Task: estimate the PBE result for monoclinic ordered In0.25Ga0.5Al0.25Sb (Pm).
Answer: density 5.036 g/cm3, mean nearest-neighbour distance 2.715 Å, a 7.747 Å, length of lattice vector b 4.473 Å, c 7.751 Å and β angle of the conventional unit cell 109.4 °

Q: What does GFN1-xTB (tight binding) give for trigonal Ge11Si (P3m1)?
A: The volume is 24.1 Å³ per atom.

Q: What does PBEsol give for trigonal Na2CoNiO4 (P-3m1) (-1.6% (0001) biaxial strain)?
A: The N(E) within ~0.2 eV of EF is 0.402 states/eV per atom, the spin polarisation near the Fermi level is 79.36 %, the largest atomic spin magnetic moment is 0.732 μB, the E(ε) − E(0) is 5.507 meV per atom and the avg. in-plane stress (+ = tension) is -5.550 GPa.

Task: estimate the MACE-MPA-0 (machine-learned potential) result for SrZrCO (P3m1) (remark: without LO-TO splitting).
Answer: highest phonon wavenumber at q = 0 (without LO–TO splitting) 494 cm-1

Q: What does optB88-vdW give for face-centered cubic Pt?
A: The N(E) within ~0.2 eV of EF is 1.918 states/eV per atom, the mean Fermi velocity ⟨vF⟩ is 3.942 10⁵ m/s, the G_VRH is 46.20 GPa, the Hill-averaged Young's modulus is 130.3 GPa, the second-order elastic constant C11 is 276.4 GPa and the second-order elastic constant C12 is 223.4 GPa.
Experiment gives it a shear modulus of 61 GPa (fcc), a Young's modulus of 168 GPa (293 K), a C11 of 346.7 GPa (cubic, single crystal) and a C12 of 250.7 GPa (fcc, 298 K).

Q: What does PBEsol give for trigonal K2TiF6 (P-3m1) ([11-20], [1-100] shear strain component = +3%) (remark: without LO-TO splitting)?
A: The highest phonon wavenumber at q = 0 (without LO–TO splitting) is 591 cm-1.
In experiments on unstrained K2TiF6 (trigonal, P-3m1), the highest zone-centre phonon is 614 cm⁻¹ (powder, Raman and INS).

Q: What does r²SCAN give for tetragonal Cs2Ag2TiS4 (P4_2/mcm)?
A: The hole effective mass mh* harmonically averaged over directions is 0.607 m₀.

Q: What does PBE give for trigonal Cd2SnSe3 (P-3m1)?
A: The E_form is -0.48 eV/atom.

Q: What does PBEsol give for tetragonal ordered ZnS0.5Se0.5 (P-4m2)?
A: The me* is 0.12 m₀.

Task: estimate the PBE result for rhombohedral ordered AlP0.5As0.5 (R3m).
Answer: a 3.972 Å, c 38.93 Å, density 2.995 g/cm3, mean nearest-neighbour distance 2.414 Å, shortest P–neighbor distance in the first coordination shell 2.386 Å and distance from P to its farthest first-shell neighbor 2.415 Å

Q: What does GFN1-xTB (tight binding) give for orthorhombic InB5P6 (Amm2)?
A: The N(E) within ~0.4 eV of EF is 0.121 states/eV per atom.

Task: estimate the PBE+D3 result for ilmenite-type NaBiO3 ([11-20], [1-100] shear strain component = +3.6%).
Answer: E(ε) − E(0) 2.144 meV per atom and stress in shear 1.300 GPa

Q: What does PBE give for rhombohedral Li2TaSbO6 (R3) (at a pressure of 12 GPa)?
A: The volume is 9.9 Å³ per atom.

Q: What does LDA give for hexagonal Mn6InSb (P-6m2) (alternating spin-up and spin-down (0001) planes)?
A: The theoretical band gap is 0.00 eV.

Q: What does PBE give for rhombohedral MgInAlO4 (R3m) (under uniaxial strain of +2% in the [1-100] direction)?
A: The E(ε) − E(0) is 2.360 meV per atom and the σ_uniaxial (tensile > 0) is 3.292 GPa.

Task: estimate the PBE+D3(BJ) result for hexagonal AlBNAs (P-6m2) (remark: without LO-TO splitting).
Answer: highest phonon wavenumber at q = 0 (without LO–TO splitting) 949 cm-1

Task: estimate the PBE+D3(BJ) result for hexagonal ordered GaSe0.5S0.5 (P-6m2) (remark: doubtful).
Answer: ⟨ε∞⟩ 7.306 and orientationally averaged refractive index in the long-wavelength limit 2.703
In experiments on GaSe0.5S0.5 (alloy, P63/mmc), the electronic permittivity is 6.21 (single-oscillator fit of optical refractive index).

Task: estimate the PBE result for cubic SnTe (at a pressure of 6 GPa).
Answer: volume 29.1 Å³ per atom
Experimentally, SnTe (Fm-3m) at ambient pressure has a volume of 31.11 Å³/atom (diffraction).

Q: What does PBE give for trigonal LaYSc2O6 (P-3m1) ((10-10) biaxial strain, ε∥ = +3%, ε⊥ = 0)?
A: The theoretical band gap is 3.11 eV.

Task: estimate the PET-OMat-S (machine-learned potential) result for trigonal ZnSiN2 (P3m1) (-0.75% (0001) biaxial strain).
Answer: frequency of the lowest Γ-point optical mode (negative values denote imaginary frequencies) 160.6 cm-1

Task: estimate the PET-OMat-S (machine-learned potential) result for Ti2GeSi3 (C222).
Answer: volume 14.6 Å³ per atom

Q: What does MACE-MPA-0 (machine-learned potential) give for rhombohedral AgNa3O2 (R-3m)?
A: The frequency of the lowest Γ-point optical mode (negative values denote imaginary frequencies) is -78.39 cm-1.

Q: What does r²SCAN give for orthorhombic Ag2InSn (Cmmm) (+2% (010) biaxial strain)?
A: The distance from Sn to its farthest first-shell neighbor is 3.218 Å and the (010) out-of-plane strain is -1.913 %.

Task: estimate the PBE result for orthorhombic ordered Ta0.75Nb0.25C (Cmmm) (+3% [001] uniaxial strain, lateral dimensions fixed).
Answer: mean nearest-neighbour distance 2.239 Å, shortest Nb–neighbor distance in the first coordination shell 2.252 Å and distance from Nb to its farthest first-shell neighbor 2.285 Å

Q: What does LDA give for orthorhombic Hf2NbVO8 (Cmm2) (under uniaxial strain of -3% in the [100] direction) (remark: doubtful)?
A: The N(E) within ~0.4 eV of EF is 0.327 states/eV per atom and the spin polarisation near the Fermi level is 91.42 %.

Task: estimate the TPSS result for trigonal CdMnSSe (P3m1) (in the ferromagnetic phase).
Answer: hole effective mass mh* harmonically averaged over directions 0.240 m₀ and largest atomic spin magnetic moment 4.375 μB

Q: What does SevenNet-0 (machine-learned potential) give for rhombohedral InAlO3 (R3c)?
A: The compression modulus is 161 GPa.

Task: estimate the PBE result for orthorhombic Au3Cu3Sb2 (Pmm2) (remark: doubtful: it includes the strain energy of another functional's geometry).
Answer: E_form 0.12 eV/atom

Task: estimate the MS2 result for CdZnGa4O8 (F-43m).
Answer: me* 0.21 m₀

Task: estimate the SevenNet-l3i5 (machine-learned potential) result for orthorhombic Pb2TiSnO6 (Pmm2).
Answer: volume 13.8 Å³ per atom

Q: What does LAK give for orthorhombic Al3P5N8 (Pmm2)?
A: The N(E) within ~0.4 eV of EF is 0.234 states/eV per atom.

Task: estimate the PBE+D3(BJ) result for rhombohedral AuBiAsBr (R3m).
Answer: me* 0.41 m₀